crystal, space group, system, theory, remark, energy of formation [eV/atom], measured
SnZrSe4, I-4, -, RPBE, doubtful: it includes the strain energy of another functional's geometry, -0.63, -
ScSbS₃, -, 2D form, rSCAN, doubtful: it includes the strain energy of another functional's geometry, -1.16, -
AuLiF₂, #123, -, PBE, -, -1.35, -
β-Sn3N4, P63/m, -, PBE+D3(BJ), doubtful: it includes the strain energy of another functional's geometry, 0.18, -
GeHf₂N₄, #160, -, SevenNet-0 (machine-learned potential), -, -1.09, -
TaNbO5, I4mm, -, LDA, doubtful: it includes the strain energy of another functional's geometry, -2.91, -
NbTa₅N₆, #146, -, MACE-MPA-0 (machine-learned potential), doubtful: it relaxed to a cell whose proportions differ from the given one's by over 8%, -0.83, -
ordered Ga₀.₅Al₀.₅P, #8, -, PBEsol, -, -0.49, -
Ge₂Sb₂Te₅, #8, -, revTPSS, doubtful: it includes the strain energy of another functional's geometry, -0.08, "Ge2Sb2Te5 (layered tetradymite-like, P-3m1): formation enthalpy -96.16 kJ/mol (298 K, silver-saturated, extrapolated from 455-505 K, EMF of galvanic cells)"
MgNaHBr₂, #10, -, PBEsol, -, -1.14, -
CdIn2S4, Ama2, -, TPSS, doubtful: it includes the strain energy of another functional's geometry, -0.56, -
ZrTaC2, P4/mmm, -, PBEsol, -, -0.81, -
Er3Y7FeIn3, P63/mmc, -, PBE, -, -0.28, -
Ca2SnGeF8, P4mm, -, LDA, doubtful: it includes the strain energy of another functional's geometry, -3.22, -
ordered AuBr₀.₅Cl₀.₅, #109, -, optB88-vdW, doubtful: it includes the strain energy of another functional's geometry, -0.29, -
Al₃B₃N₅Sb, #38, -, PBE, -, -0.26, -
proustite (Ag₃AsS₃), -, -, LDA, doubtful: it includes the strain energy of another functional's geometry, -0.12, formation enthalpy -111 kJ/mol (by high-temperature calorimetry)
Cr₂S₃, #148, -, PET-OMat-S (machine-learned potential), -, -0.71, Cr2S3 (phase not stated): formation enthalpy -432.3 kJ/mol (298.15 K)
Hf3ZrO8, C2/c, -, PBEsol, -, -3.62, -
W₂Ta₂CN₃, #8, -, PBEsol, -, -0.38, -
TaScO₄, #115, -, r2SCAN, doubtful: it includes the strain energy of another functional's geometry, -3.35, -
SnGeSi₂O₈, #143, -, WC, doubtful: it includes the strain energy of another functional's geometry, -2.08, -
Co₂WTi, #123, -, MACE-MPA-0 (machine-learned potential), -, -0.13, -
GaP, -, -, PBEsol, -, -0.41, formation enthalpy -102 kJ/mol (cubic)
Re₂CrBa₄O₁₂, #166, -, PBE+U, -, -2.74, -
ordered WS₀.₇₅Se₁.₂₅, #156, P3m1 order with 10% unlike pairs, RPBE, doubtful: it includes the strain energy of another functional's geometry, -0.51, -
Li2FeSiO4, Amm2, -, PBEsol, -, -2.16, -
Hf₃SnPb₂O₉, #123, -, PW91, doubtful: it includes the strain energy of another functional's geometry, -2.59, -
InSc₂BN₄, #123, -, SevenNet-0 (machine-learned potential), -, -0.56, -
MoAs, #194, -, PET-OMat-S (machine-learned potential), -, -0.15, -
PbPt₆Sb, #123, -, PBE, -, -0.09, -
Ni₄CdCaO₈, #216, -, PBE, doubtful: it includes the strain energy of another functional's geometry, -1.07, -